First-principles data

Within MEAM (force field), V<sub>5</sub>Ni (Cmmm) (at 6 GPa) is found to have an atomic volume of 12.8 Å^3/atom.
Within PET-OMat-S (machine-learned potential), MoWC<sub>2</sub> (P-1) is found to have an E<sub>f</sub> of 0.27 eV/atom.
Ba2SrCd2 (P-3m1) was studied in DFT-PBEsol, where its bulk resistivity at room temperature equals 90.9 uOhm cm.
Within DFT (LDA), BaCu<sub>2</sub>GeSe<sub>4</sub> (I222) is found to have an E<sub>f</sub> of -0.66 eV/atom.
TaCuZn<sub>2</sub> (P4mm) was studied in DFT-HSE06, where its E<sub>f</sub> equals -0.02 eV/atom.
CuSeO<sub>3</sub> (P-1) was studied in rVV10 (remark: not the ground state), where its E<sub>f</sub> equals -0.71 eV/atom. When CuSeO3 (phase not stated) is measured, the formation enthalpy is -386.9 kJ/mol (single crystal, 298.15 K, solution calorimetry).
Within r2SCAN+rVV10, FeRhCoSi (F-43m) (+1% uniaxial strain parallel to [001]) is found to have a calculated energy band gap of 0.00 eV.
Rb<sub>2</sub>YScSe<sub>2</sub>S<sub>2</sub> (P2/m) was studied in SevenNet-0 (machine-learned potential), where its bulk modulus equals 40 GPa.
Fe<sub>2</sub>Co (I4/mmm) was studied in AM05, where its atomic volume equals 11.0 Å^3/atom.
Within DFT-HSE06, SnPb<sub>3</sub>O<sub>4</sub> (I4mm) (remark: without LO-TO splitting) is found to have a highest phonon wavenumber at q = 0 (without LO–TO splitting) of 507 cm⁻¹.
Within rVV10, GaClBr<sub>2</sub> (P1) is found to have an E<sub>f</sub> of -1.07 eV/atom.
GaAl2N3 (Immm) (+0.75% biaxial strain in the (010) plane) was studied in GW (G0W0@r2SCAN), where its calculated energy band gap equals 4.32 eV. In experiments on GaAl2N3 (alloy, P63mc), the band gap is 4.87 eV (film, optical transmittance and reflectance).
Within evGW0@r2SCAN, Na<sub>2</sub>Mg<sub>2</sub>SbAs (P4mm) ((1+1) SL) is found to have a calculated energy band gap of 1.84 eV.
Within DFT-PBEsol, Na<sub>4</sub>ZnSb<sub>2</sub> (R-3m) is found to have a single-crystal elastic constant C13 of 6.98 GPa, a single-crystal elastic constant C33 of 45.06 GPa, a single-crystal elastic constant C44 of 1.98 GPa and a polycrystalline Poisson's ratio ν (Hill average) of 0.327.
GeSi<sub>2</sub> (P2/m) was studied in DFT-HSE06, where its atomic volume equals 21.0 Å^3/atom.
InGaB<sub>2</sub>N<sub>4</sub> (Amm2) was studied in DFT-HSE06, where its calculated energy band gap equals 3.23 eV.